Simulation summary

crystal, space group, case, method, remark, result, measured
Ge3Si, "R3m, #160", +1% biaxial strain in the (0001) plane, DFT-LDA, -, cell volume per atom 22.3 A^3/atom, -
cubic ZrC, -, -, rSCAN, -, cell volume per atom 13.0 A^3/atom, "volume = 12.98 Å³/atom (298 K, diffraction)"
ZnCu4Hf, "F-43m, #216", -, LDA+U, -, cell volume per atom 12.8 A^3/atom, -
PbS, "P21/m, #11", at 1.5 GPa, HLE16, -, "average high-frequency dielectric constant 7.037; n_avg (long-wavelength limit, mean over directions) 2.653", "PbS (Fm-3m) at ambient pressure: electronic permittivity = 16.8 (single crystal, 298 K, infrared reflectivity oscillator fit), refractive index = 3.91"
RbHS, "I4/m, #87", -, DFT (r2SCAN), -, density 2.867 g cm⁻³; mean nearest-neighbor separation 1.931 Å; length of lattice vector a 7.922 Å; cell length c 8.752 Å; mean Rb-site bond distance (CN = 4) 3.080 Å, -
NbAlO4, "I-4m2, #119", +2% biaxial strain in the (001) plane, SCAN, -, cell volume per atom 11.6 A^3/atom, -
FeF4, Cmmm, -0.75% uniaxial strain along [100], r²SCAN+rVV10, not the ground state, cell volume per atom 12.1 A^3/atom, -
SnOsBe, "I4mm, #107", -, hybrid DFT (HSE06), -, CBM effective mass 0.44 m_0, -
MoPt2, Immm, +1.6% biaxial strain in the (100) plane, MEAM (force field), -, E_strained − E_unstrained 8.803 meV atom⁻¹; mean in-plane normal stress in the tension-positive convention 5.532 GPa, -
CuAl2AsSe2, I-4m2, -, M05-2X, -, calculated band gap 4.44 eV, -
In2ScY2, "Immm, #71", -, DFT (r2SCAN), -, electronic density of states near the Fermi level (within about 0.2 eV) 0.970 states/eV per atom; Drude plasma energy ħω_p averaged over directions 2.352 eV; orientation-averaged ρλ product 24.16 10⁻¹⁶ Ω m², -
Zn3AgY3Si2, "P-62m, #189", -, DFT (PBEsol), -, elastic modulus C33 163.2 GPa; elastic modulus C44 84.05 GPa; polycrystalline Poisson's ratio ν (Hill average) 0.238; longitudinal sound speed in the polycrystalline material 5.322 km s⁻¹; transverse elastic wave velocity in the polycrystal 3.122 km s⁻¹; ΘD (elastic) 387.5 K, -